Computed values

Crystal; Space group; System; Method; Remark; Result; measured
BaAgO2; Cmmm; -; r2SCAN; -; "DOS within ~0.4 eV of EF 0.172 states/eV per atom; ω_max(Γ) of the simulation cell 483.4 cm⁻¹"; -
ZrAgAu4; F-43m; -; MACE-MPA-0 (machine-learned potential); -; lowest Γ-point phonon frequency excluding acoustic modes (imaginary reported as negative) -46.55 cm⁻¹; -
AlBP2; Pmn2_1; +2.25% axial strain in the [100] direction; r2SCAN; -; "distance from B to its farthest first-shell neighbor 2.113 angstrom; mean strain normal to the load axis -0.295 %"; -
PbWF6; P312; -; SCAN+rVV10; -; formation energy per atom -2.35 eV atom⁻¹; -
MgZn3F8; Immm; -; LDA; -; atomic volume 11.1 Å3/atom; -
YMnPb; P6_3/mmc; -; r2SCAN; without LO-TO splitting; maximum zone-center phonon frequency (no LO-TO splitting) 190 cm⁻¹; -
Al4SbN3; P2_1; -; HSE06; without LO-TO splitting; maximum zone-center phonon frequency (no LO-TO splitting) 921 cm⁻¹; -
Hf2IrPd; Fm-3m; on the lattice of Hf2MnPd; HSE06; without LO-TO splitting; maximum zone-center phonon frequency (no LO-TO splitting) 157 cm⁻¹; -
AlSeCl7; P1; external pressure of 6 GPa; mBJ; -; calculated direct gap Eg,dir 3.554 eV; -
HfRu2Ge; Fm-3m; -; r2SCAN; -; B0 236 GPa; -
cubic ReO3; Pm-3m; +0.5% axial strain in the [111] direction; r2SCAN; -; "phonon resistivity ρph perpendicular to c at T = 300 K 6.029 μΩ·cm; c-axis ρe-ph at 300 K 5.936 μΩ·cm; total EPC strength λ 0.233; mean free path of electrons at 300 K 22.80 nm"; unstrained ReO3 (Pm-3m): resistivity 6.95 μΩ cm (300 K), resistivity 10 μΩ cm (300 K)
Cs2SrF4; I4/mmm; -0.5% equibiaxial strain in (001); PET-OMAD-S+D3(BJ) (machine-learned potential); without LO-TO splitting; maximum zone-center phonon frequency (no LO-TO splitting) 401 cm⁻¹; -
Au3GaAlSb5; R3m; in the In3GaAlSb5 lattice; PBEsol; -; lowest Γ-point phonon frequency excluding acoustic modes (imaginary reported as negative) 15.03 cm⁻¹; -
CuGaSn; F-43m; -; r2SCAN; -; formation energy per atom 0.01 eV atom⁻¹; -
CsLiTeBr6; P312; -; PBEsol+D3; -; "shear modulus (VRH average) 3.49 GPa; polycrystalline Young's modulus (Hill) 9.67 GPa; elastic constant C11 21.91 GPa; elastic constant C12 10.34 GPa; elastic constant C13 12.07 GPa; elastic constant C33 15.67 GPa"; -
MgGa2GeN4; I-42m; -; HSE06; -; calculated direct gap Eg,dir 3.445 eV; -
InAlS2; Cm; -; MS1; doubtful: it includes the strain energy of another functional's geometry; formation energy per atom -0.85 eV atom⁻¹; -
2H-TaS2; P6_3/mmc; -1.5% axial strain in the [1-100] direction; r2SCAN+D3(BJ); -; calculated energy gap 0.00 eV; -
CaMgAu2Ga; I-4m2; -; r2SCAN; -; electrical resistivity at 300 K 16.5 μΩ·cm; -
VMo; Imma; in the NbMo lattice; r2SCAN; -; "DOS within ~0.2 eV of EF 0.922 states/eV per atom; mean Fermi velocity ⟨vF⟩ 3.883 10⁵ m/s; ħω_p (directional average) 5.407 eV; ρ0λ averaged over transport directions 8.610 10⁻¹⁶ Ω m²"; -
PtZn2Ga; P4/mmm; -; r2SCAN; -; "DOS within ~0.2 eV of EF 0.224 states/eV per atom; ħω_p (directional average) 6.750 eV; Drude plasma frequency for light polarized in the basal plane 6.662 eV; Drude ħω_p (c-axis component) 6.922 eV; ρ0λ averaged over transport directions 11.53 10⁻¹⁶ Ω m²; ρλ perpendicular to the c-axis 11.72 10⁻¹⁶ Ω m²"; -
SrTiIrGa; F-43m; -; SevenNet-l3i5 (machine-learned potential); without LO-TO splitting; maximum zone-center phonon frequency (no LO-TO splitting) 230 cm⁻¹; -
Cu6AuAl; P-6m2; -; r2SCAN+D4; -; atomic volume 12.5 Å3/atom; -
NiGaP; F-43m; -; r2SCAN; -; "ρ_calc 6.348 g cm⁻³; average distance from each atom to its closest neighbor 2.384 angstrom; a 5.504 angstrom; average Ga-site bond length (4 nearest neighbors) 2.384 angstrom"; -